Ir2CuPd (F222, No. 22) by DFT (r2SCAN) => volume per atom 13.7 Å3/atom
cesium tetrachloropalladate(II) (P4/mmm, No. 123) by hybrid DFT (HSE06) => cell parameter a 7.605 Å, unit-cell edge length c 4.694 Å; vs experiment: a = 7.438, c = 4.656 Å (quoted from Marchée and van Rosmalen)
In3Ga2As4Sb (R3m, No. 160), substitutional mercury on the gallium site (Hg_Ga) (site 2 of 2), substituted fraction x = 1/8 by DFT-PBEsol (remark: doubtful) => energy of substitution 0.90 eV
zirconium germanate (I41/amd, No. 141) by rigid-ion Morse (force field) => second-order elastic constant C44 46.76 GPa, ν_VRH 0.358, vL (polycrystal) 7.879 km/s, polycrystalline transverse sound velocity 3.707 km/s, θD from elastic constants 545.4 K